Calculated properties

Compound, Symmetry, System, Method, Remark, Result, measured
AuSe2, P63/mmc, -, r2SCAN meta-GGA, -, "density of states within about 0.2 eV of the Fermi level 0.548 states/eV per atom; Drude plasma energy (mean over directions) 4.362 eV; Drude plasma energy (in the basal plane) 3.755 eV; Drude plasma energy (along c) 5.375 eV; resistivity times mean free path, ρλ (mean over directions) 15.54 10⁻¹⁶ Ω m²; resistivity times mean free path, ρλ (in the basal plane) 20.50 10⁻¹⁶ Ω m²", -
FrMnBr2Cl, Cmcm, -, r2SCAN meta-GGA, not the ground state, mean electron mass 1.59 electron masses, -
Ba4O3, P-43m, -, r2SCAN meta-GGA, -, mean electron mass 0.30 electron masses, -
Ni4LiCu, P2/m, -, HISS, doubtful, energy of mixing from Ni2Cu and Ni2Li in the P-3m1 structure -110.3 meV/atom, -
NbRhCo2, P4/mmm, -, DFT (PBEsol), -, elastic Debye temperature 540.9 K, -
NbIn2, P4/mmm, -, r2SCAN meta-GGA, -, lattice constant a 3.001 Å; lattice constant c 7.198 Å; density 8.260 g/cm³; mean distance to the nearest neighbour 2.900 Å, -
ordered Sn0.375Si0.625, R3m, -, GFN1-xTB (tight binding), -, volume 25.8 Å³ per atom, -
Ag3Al, Imm2, -, PET-OMat-S (machine-learned potential), -, energy of formation -0.08 eV per atom, -
Lu2InSe, R-3m, -, r2SCAN meta-GGA, -, energy of formation -1.14 eV per atom, -
RuCo2Ag, P3m1, -, PBEsol+SOC, -, net moment 0.75 μB per atom, -
ordered CuGa0.5Al0.5O2, P-3m1, -, HSEsol, -, theoretical band gap 2.84 eV, "CuGa0.5Al0.5O2 (alloy, R-3m): band gap = 2.84 eV (optical absorption)"
ordered Sc0.5Ga0.5N, P4/nmm, at the lattice parameters of ScInN2, r2SCAN meta-GGA, -, mean distance to the nearest neighbour 2.131 Å; mean distance from the Ga site to its 6 nearest neighbours 2.240 Å, -
zircon ScVO4, -, -, r2SCAN meta-GGA, -, lowest optical phonon at the zone centre (negative if imaginary) 103.4 cm⁻¹; mean lattice thermal conductivity at 300 K 4.330 W/(m K); lattice thermal conductivity across the c axis at 300 K 4.439 W/(m K); lattice thermal conductivity along the c axis at 300 K 4.114 W/(m K); mean lattice thermal conductivity at 300 K with a single isotope of each element 4.334 W/(m K), -
SrPt2Al9, P6/mmm, -, rMS-RPBEl, -, density of states within about 0.4 eV of the Fermi level 0.373 states/eV per atom, -
CsIn4Br5, I4/m, -, PET-OMAD-S (machine-learned potential), without LO-TO splitting, top optical phonon 131 cm⁻¹, -
ZrTaRu2, Fm-3m, -, AM05, -, density of states within about 0.2 eV of the Fermi level 0.861 states/eV per atom; mean Fermi velocity 3.980 10⁵ m/s, -
Mn3FeNi2, P4/mmm, (110)-plane biaxial strain: -1.5%, DFT (PBEsol), -, "density of states within about 0.2 eV of the Fermi level 0.981 states/eV per atom; spin polarisation near the Fermi level 7.67 %; largest spin moment on one atom 3.328 μB; energy relative to the unstrained cell 5.998 meV/atom; mean in-plane stress, positive in tension -5.665 GPa", -
InLaAg2, Fm-3m, -, HSE06 hybrid DFT, -, energy of formation -0.43 eV per atom, -
ZrRuRhGa, F-43m, -, PET-OMat-S (machine-learned potential), -, energy of formation -0.75 eV per atom, -
ordered Sn0.5Ge0.5Pb2, P3m1, -, r2SCAN meta-GGA, -, bulk modulus 35 GPa, -
NiAuBi3, P2_1/m, -, GAM, -, theoretical band gap 0.00 eV, -
WTaGeSi3, Cm, -, HSE06 hybrid DFT, -, density of states within about 0.2 eV of the Fermi level 0.195 states/eV per atom, -
PbZrO3, R-3c, at the lattice parameters of BaZrO3, r2SCAN meta-GGA, doubtful: two programs disagree under PBEsol, theoretical smallest direct gap 3.159 eV, -
La2AgSn3, Cm, -, DFT (PBEsol), -, resistivity at 300 K 79.5 μΩ cm, -
Bi2SO6, C2/c, -, r2SCAN meta-GGA, -, theoretical band gap 3.34 eV, -
InSc2Zr, P4/mmm, -, SOGGA, -, density of states within about 0.2 eV of the Fermi level 0.950 states/eV per atom; mean Fermi velocity 2.837 10⁵ m/s, -
CaO, F-43m, -, r2SCAN meta-GGA, -, static permittivity 6.7, "CaO (Fm-3m): static permittivity = 11.8 (283 K, dielectric measurement at 2 MHz)"
Ru3Al2Sn, P-3m1, -, DFT (PBEsol), without LO-TO splitting, top optical phonon 302 cm⁻¹, -
Ga4P3Sb, P3m1, -, SCAN, doubtful: it includes the strain energy of another functional's geometry, energy of formation -0.31 eV per atom, -
ordered GaAs0.8Sb0.2, R3m, -, MGGAC, -, hole mass (harmonic mean over directions) 0.234 m_e, -
ordered Hf0.25Zr0.75Pt2, Immm, -, HSE06 hybrid DFT, -, density of states within about 0.4 eV of the Fermi level 0.405 states/eV per atom, -
ZrFeRhGa, F-43m, +0.75% biaxial strain in the (001) plane, HSEsol, doubtful, theoretical smallest direct gap 0.721 eV, -